Calculated properties

Crystal; Symmetry; System; Theory; Remark; Result; measured
Cu3Au-type TiPt3; -; -; r²SCAN; -; "density 17.33 g/cm³; energy above competing phases 5 meV/atom; states at Fermi level 0.24 per eV per atom"; -
BaSrMgAs2(021) surface; Cmc21; -; r²SCAN+rVV10; may be polar; surface energy 0.89 J/m²; -
AgMgF3; Imma; -; r²SCAN; -; energy of formation -2.78 eV per atom; -
SnGeO4; P-421m; -; r²SCANh; -; computed band gap 2.93 eV; -
Ba3Cr2MoO9; P63/mmc; -; r²SCAN+U; -; "density 6.37 g/cm³; energy above competing phases -40 meV/atom"; -
Be2TeSe; I-42d; -; HSE06; -; computed band gap 2.93 eV; -
Ba4Nb2O9; P321; -; r²SCAN; -; net moment 0.00 μB per atom; -
Sr2HfS4(111) surface; Pbam; -; r²SCAN+rVV10; -; ionization potential 4.72 eV; -
BaSrSiO4; P-3m1; -; r²SCAN; -; energy of formation -3.20 eV per atom; -
Zr3Co8Cu; R3m; -; r²SCAN; -; "largest atomic moment 1.70 μB; magnetisation 0.70 T; size of the spin polarisation at Fermi level 49 %; lead of parallel spins over the best other order 13 meV per magnetic atom"; -
YScO3; Pnma; -; r²SCAN; -; "density 4.93 g/cm³; energy above competing phases 15 meV/atom; cohesive energy 7.19 eV/atom"; density = 4.931 g/cm³ (perovskite, from unit-cell volume)
Sb8Se3S9; P-1; -; r²SCAN+rVV10; -; bulk modulus 29 GPa; -
ZnAu2(CN)4; C2/c; -; HSE06; -; computed least direct gap 3.26 eV; -
Ag3PSe4; Pmn21; (110) surface; r²SCAN; -; surface energy 0.21 J/m²; -
NaMgVO4; Cmcm; -; r²SCAN; -; bulk modulus 96 GPa; -
LaAlH6(11-20) surface; R-3m; -; r²SCAN; -; surface energy 0.52 J/m²; -
C15 ZrW2(110) surface; -; -; r²SCAN; -; surface energy 3.19 J/m²; -
VMoF6; C2/m; -; PET-OMat corrected by r²SCAN, by classical dynamics; -; mean linear thermal expansion from 300 to 800 K 19.0 10⁻⁶/K; -
Mn3Co3Ga2; R3m; -; r²SCAN; -; "shear modulus 85 GPa; Young's modulus 213 GPa"; -
YNi5; P6/mmm; -; r²SCAN; -; energy of formation -0.29 eV per atom; formation enthalpy = -204.6 kJ/mol (298 K, experimental value quoted from Pasturel et al.)
Nb6Sn5; Immm; -; r²SCAN; -; volume 20.1 Å³ per atom; -
HoNiGe(101) surface; Pnma; spin-restricted; r²SCAN; -; surface energy 1.23 J/m²; -
YCo4B4; P42/nmc; -; r²SCAN; the magnetic order is undecided; net moment 0.00 μB per atom; -
ThCr2Si2-type KNi2Se2; I4/mmm; -; r²SCAN with spin-orbit coupling in second variation; -; orbital moment of the most magnetic atom in r2SCAN 0.089 μB; -